Computed values

Task: estimate the MACE-MPA-0 (machine-learned potential) result for YLiO$_2$ [P6$_3$/mmc].
Answer: mean atomic volume 15.5 Å³/atom
Experiment gives YLiO2 (P21/c) a volume of 12.87 Å³/atom (diffraction).

Q: What does MACE-MPA-0 (machine-learned potential) give for Al$_3$B$_2$P$_3$As$_2$ [R3m] (+0.75% biaxial strain in the (0001) plane)?
A: The mean atomic volume is 18.2 Å³/atom.